{"formula": "Ga2Zn4Y", "sg": "Cmmm", "xc": "DFT-PBEsol", "volume [Å³ per atom]": 16.6}
{"formula": "ZnCdCaNAs", "sg": "P21/m", "xc": "DFT-PBEsol", "remark": "doubtful: the cells may differ in a second way, such as a distortion that only some of them made, so their differences needn't come from the stated change", "volume [Å³ per atom]": 17.3}
{"formula": "IrCo7", "sg": "R-3m", "xc": "DFT-PBEsol", "volume [Å³ per atom]": 11.1}
{"formula": "Al3Mn", "sg": "Fmmm", "xc": "DFT-PBEsol", "volume [Å³ per atom]": 13.8}
{"formula": "CdHg3Te4", "sg": "I-42m", "xc": "hybrid DFT (HSE06)", "volume [Å³ per atom]": 35.3}
{"formula": "ThCu2P2", "sg": "P-3m1", "experiment": "volume = 18.18 Å³/atom (diffraction)", "xc": "hybrid DFT (HSE06)", "volume [Å³ per atom]": 18.2}
{"formula": "ZnHgSSe", "sg": "Pm", "xc": "hybrid DFT (HSE06)", "volume [Å³ per atom]": 24.4}
{"formula": "Cr4BC", "sg": "Fdd2", "xc": "DFT (r2SCAN)", "volume [Å³ per atom]": 9.0}
{"formula": "AlZn2AgSe4", "sg": "I-42m", "xc": "hybrid DFT (HSE06)", "volume [Å³ per atom]": 24.0}
{"formula": "Cu8HgMgP4", "sg": "C2/m", "xc": "PET-OMAD-S (machine-learned potential)", "volume [Å³ per atom]": 14.2}
{"formula": "RuSr3Sb2O6", "sg": "P-3m1", "xc": "DFT-PBEsol", "volume [Å³ per atom]": 15.1}
{"formula": "V4CrMn", "sg": "P4/mmm", "xc": "MACE-MPA-0 (machine-learned potential)", "volume [Å³ per atom]": 12.5}
{"formula": "PdPtGe2", "sg": "Pmn21", "xc": "PET-OMAD-S (machine-learned potential)", "volume [Å³ per atom]": 16.0}
{"formula": "TaMoC2", "sg": "P2", "xc": "DFT (r2SCAN)", "volume [Å³ per atom]": 10.9}
{"formula": "Ir4Co3Ru2", "sg": "Imm2", "xc": "PET-OMat-S (machine-learned potential)", "volume [Å³ per atom]": 13.2}
{"formula": "Zr3Se4", "sg": "P-1", "xc": "PET-MAD-S 1.6 (machine-learned potential)", "volume [Å³ per atom]": 23.0}
{"formula": "AgAu2Y3Cd3", "sg": "P-62m", "xc": "HSEsol+SOC", "volume [Å³ per atom]": 22.0}
{"formula": "GeGa2Te4", "sg": "I-4", "xc": "PET-MAD-S 1.6 (machine-learned potential)", "volume [Å³ per atom]": 34.1}
{"formula": "Sr6Rh2Ag", "sg": "P-31m", "xc": "DFT (r2SCAN)", "volume [Å³ per atom]": 38.9}
{"formula": "PtIrRu4W2", "sg": "Amm2", "xc": "DFT-PBEsol", "volume [Å³ per atom]": 14.1}
{"formula": "BaFe2Se4", "sg": "I4/m", "xc": "DFT-PBEsol", "remark": "not the ground state; doubtful", "volume [Å³ per atom]": 22.1}
{"formula": "Cu3SbTe4", "sg": "Fmm2", "xc": "MACE-MPA-0 (machine-learned potential)", "volume [Å³ per atom]": 28.8}
{"formula": "ScLiI4", "sg": "C2/m", "xc": "DFT (LDA)", "volume [Å³ per atom]": 31.2}
{"formula": "Ga3AlNPAs2", "sg": "Cm", "xc": "hybrid DFT (HSE06)", "volume [Å³ per atom]": 18.7}
{"formula": "SnO2", "sg": "P63/mmc", "experiment": "SnO2 (P42/mnm): volume = 11.91 Å³/atom (diffraction)", "xc": "MS2", "volume [Å³ per atom]": 29.0}
{"formula": "silver dithionate", "sg": "C2/m", "xc": "r2SCAN+D3(BJ)", "volume [Å³ per atom]": 15.4}
{"formula": "Ca5Sr4Ba4", "sg": "I4/m", "xc": "DFT-PBEsol", "volume [Å³ per atom]": 49.7}
{"formula": "Ge4C", "sg": "C2/m", "xc": "PET-OMat-S (machine-learned potential)", "volume [Å³ per atom]": 18.5}
{"formula": "V2MgCa2O8", "sg": "R-3m", "xc": "hybrid DFT (HSE06)", "volume [Å³ per atom]": 12.5}
{"formula": "Cs2AlHF4", "sg": "P4/mmm", "xc": "DFT-PBEsol", "volume [Å³ per atom]": 20.2}
{"formula": "Sn2NbTe2S2Se2", "sg": "Cm", "xc": "r2SCAN+D3(BJ)", "volume [Å³ per atom]": 27.2}
{"formula": "LaBaSb", "sg": "I4/mmm", "xc": "DFT (r2SCAN)", "volume [Å³ per atom]": 38.7}